PET-OMat-S (machine-learned potential) predicts that TiMo2Mn (F-43m) has a volume of 14.5 Å³/atom. DFT (r2SCAN) gives Cd₆Zn₄Se₂TeS₇ (Pm, #6) a volume of 24.5 Å³/atom. DFT (r2SCAN) gives the lead zirconium oxide PbZrO₃ (Amm2, #38) (-1.5% uniaxial strain along [001]) a volume of 14.6 Å³/atom. When unstrained PbZrO3 (Amm2) is measured, the volume is 14.36 Å³/atom (diffraction). BEEF-vdW gives GaBPAs (R3m) a volume of 17.5 Å³/atom. EAM (force field) gives intermetallic Ti₂Mo₅ (C2/m, #12) a volume of 16.0 Å³/atom. MACE-MPA-0 (machine-learned potential) gives HfSi₂O₆ (C222, #21) (at 20 GPa) a volume of 10.4 Å³/atom. hybrid DFT (HSE06) predicts that In₂Ga₂B₄AsP₇ (P1, #1) (P1 order with 32% unlike pairs) has a volume of 16.7 Å³/atom. DFT-PBEsol predicts that SbPS₂Se₂ (P1, #1) has a volume of 25.5 Å³/atom.